DFT results

PdAs2 (Pa-3) | DFT-PBE | DOS near E_F (about ±0.4 eV) 0.287 states/eV per atom | isotropic shear modulus μ (Hill approximation) 46.84 GPa | Young's modulus (Voigt–Reuss–Hill average) 123.1 GPa | elastic constant C11 211.8 GPa | elastic constant C12 59.32 GPa | elastic constant C44 33.42 GPa
trigonal Al4SeS3 (P3m1), on the lattice of Ga4SeS3 | PBE+D3(BJ) | electron effective mass m* 0.47 m0
WMo3Te8 (Pmm2), +0.8% biaxial strain in the (010) plane | rev-vdW-DF2 (remark: doubtful) | electron effective mass m* 0.52 m0
cubic perovskite HfSrO3, at 4 GPa | rSCAN (remark: doubtful) | harmonic average of the effective mass of holes over crystal directions 1.225 m0
RbYOTe (Pmm2), -1.5% biaxial strain in the (001) plane | DFT-PBEsol | lattice constant a 3.822 angstrom | unit cell dimension b 5.254 angstrom | c 6.441 angstrom | mass density 4.083 g/cm^3 | nearest-neighbor distance averaged over all atoms 2.524 angstrom | shortest Y–X distance (X in the first shell) 2.131 angstrom
tetragonal ThIn4C4 (thorium indium carbide) (I4/m) | hybrid DFT (HSE06) | computed band gap 0.67 eV
ScSb3Se2Te4, sheet, +1.2% uniaxial strain in its plane, at right angles to a shortest lattice vector | DFT-PBEsol (remark: doubtful) | ionisation energy 4.93 eV
LuAuSn (F-43m), at 3 GPa | DFT-PBEsol | volume per atom 22.9 A^3/atom [experimental value: LuAuSn (F-43m) at ambient pressure: volume 23.58 Å³/atom (diffraction)]
MgAgSb (F-43m), +2.4% biaxial strain in the (001) plane | MACE-MPA-0 (machine-learned potential) | volume per atom 24.1 A^3/atom [experimental value: unstrained MgAgSb (I-4c2): volume 22.27 Å³/atom (diffraction)]
AlVSe4 (aluminum vanadium selenide), 2D sheet, -0.75% biaxial strain in its plane | DFT-PBEsol | computed band gap 0.00 eV
orthorhombic TaTiSiGe (Pmm2), -2% uniaxial strain along [010] | DFT (r2SCAN) | longest Si–neighbour distance in the first coordination sphere 2.724 angstrom | mean transverse normal strain 0.631 %
tetragonal NaCa2Ta3O10 (sodium calcium tantalum oxide) (P4/mmm) | PW91 (remark: doubtful) | harmonic average of the effective mass of holes over crystal directions 2.232 m0